Compound, Space group, Case, Method, Remark, Highest zone-center phonon [cm⁻¹], measured
W3Mo3Al2C4, P-3m1, -, PET-OMat-S (machine-learned potential), without LO-TO splitting, 637, -
Pt4NiPd3Si4, I-42m, -, r2SCAN meta-GGA, without LO-TO splitting, 462, -
SrSi2-type BaSi2, -, -, PET-OMAD-S (machine-learned potential), without LO-TO splitting, 360, "BaSi2 (orthorhombic, Pnma): highest zone-centre phonon = 486 cm⁻¹ (film, Raman microscopy)"
VTi2SiC4, P3m1, -1% uniaxial strain along [11-20], PET-OMat-S (machine-learned potential), without LO-TO splitting, 754, -
half-Heusler TiPtGe, F-43m, -0.8% biaxial strain in the (001) plane, r2SCAN meta-GGA, without LO-TO splitting, 254, -
CuAgAl2C2O2Cl8, P1, "+1.5% uniaxial strain along [010], other dimensions held", rVV10, without LO-TO splitting, 2110, -
CaSiO3, P212121, -, r2SCAN meta-GGA, without LO-TO splitting, 1073, -
ZrCu2Sn2, I4/mmm, -, MACE-MPA-0 (machine-learned potential), without LO-TO splitting, 208, -